Calculated properties

## ordered Mg₀.₅Zn₀.₅O (#156)
r2SCAN+D4 results
calculated band gap: 2.33 eV
experiment: Mg0.5Zn0.5O (alloy): band gap 4.5 eV (film, metastable solid solution)

## PbSnPBi (R3m), on the lattice of PbSnPSb
DFT-LDA results
calculated band gap: 0.00 eV

## sodium gallium telluride NaGaTe₂ (#160)
optB88-vdW results
calculated band gap: 0.24 eV

## Cs2Pb2Cl3Br3 (P-4m2)
GGA-PBE results
calculated band gap: 1.58 eV
experiment: CsPbBr1.5Cl1.5 (alloy, Pnma): band gap 2.6 eV (diffuse reflectance)